{"formula": "InGa2P2Sb(010) surface", "sg": "Cm", "case": "6.2 Å thick film", "xc": "PET-OMAD-S (machine-learned potential)", "surface formation energy [J/m²]": 0.67}
{"formula": "HfZn3AlGa2", "sg": "C2/m", "xc": "OFR2", "DOS near EF (about ±0.4 eV) [states/eV per atom]": 0.292}
{"formula": "Li2IrCl6 (lithium hexachloroiridate(IV))", "sg": "R-3", "case": "two-dimensional structure, 1 monolayer", "xc": "PBEsol+SOC", "remark": "doubtful", "ionization potential (IP) [eV]": 6.92}
{"formula": "CdInSbSe", "case": "(11-20) slab, approximately 9 Å thick, indexed in the ordered unit cell, with Bi on the outermost Sb sites", "xc": "LDA", "calculated minimum direct band gap [eV]": 0.998}
{"formula": "Pt2PdTeSe5", "sg": "Cm", "xc": "rVV10", "V/N [Å^3/atom]": 22.4}
{"formula": "TaSn4S7Se3", "sg": "P3m1", "xc": "LDA", "DOS near EF (about ±0.4 eV) [states/eV per atom]": 0.186}
{"formula": "Sn2CN2O", "sg": "Pccn", "xc": "r2SCAN", "a [Å]": 5.461, "b-axis lattice constant [Å]": 13.51, "length of lattice vector c [Å]": 5.561}
{"formula": "Ba2Pt3Ga", "sg": "Pmm2", "xc": "OFR2", "DOS near EF (about ±0.4 eV) [states/eV per atom]": 0.511}
{"formula": "Nb4SnC2P", "sg": "P-6m2", "xc": "MS1", "DOS near EF (about ±0.4 eV) [states/eV per atom]": 0.411}
{"formula": "Tl2MnSnCl6(11-20) surface", "sg": "R-3", "case": "3.7 Å thick film", "xc": "HSE06", "remark": "not the ground state", "ionization potential (IP) [eV]": 6.21}
{"formula": "NaAg3TiSe4", "sg": "P-43m", "case": "Cl substituting for Se, 1 in 16", "xc": "HSE06", "calculated E_LUMO − E_HOMO [eV]": 1.222, "total spin moment ms of the cell [μ_B]": 1, "highest spin magnetic moment among all atomic sites [μ_B]": 0.906}
{"formula": "Sr2NiO3Cl", "case": "(100) film, about 8 Å thick", "xc": "PBEsol", "DOS near EF (about ±0.2 eV) [states/eV per atom]": 0.291, "spin polarization ratio near the Fermi energy [%]": 19.16, "highest spin magnetic moment among all atomic sites [μ_B]": 0.793}
{"formula": "MgV2O4", "sg": "I4_1/amd", "expt.": "ordered moment 0.7 μB (for V, neutron diffraction)", "xc": "optB88-vdW", "remark": "not the ground state", "DOS near EF (about ±0.4 eV) [states/eV per atom]": 0.636, "spin polarization ratio near the Fermi energy [%]": 77.55, "highest spin magnetic moment among all atomic sites [μ_B]": 1.750}
{"formula": "WSTe", "sg": "R3m", "case": "two-dimensional structure, thickness of 4 layers", "xc": "r2SCAN+rVV10+SOC", "direction-averaged hole mass mh (harmonic mean) [mₑ]": 0.495}
{"formula": "wurtz-stannite copper zinc silicon sulfide", "case": "nickel-on-copper substitution (Ni_{Cu}), 1 in every 8 substituted", "xc": "PBEsol", "total spin moment ms of the cell [μ_B]": 1, "highest spin magnetic moment among all atomic sites [μ_B]": 0.617}
{"formula": "Hf3Fe2Ni", "sg": "P4/mmm", "case": "cobalt-on-nickel substitution (Co_{Ni}), 1 in every 4 substituted", "xc": "PBEsol", "DOS near EF (about ±0.4 eV) [states/eV per atom]": 0.788}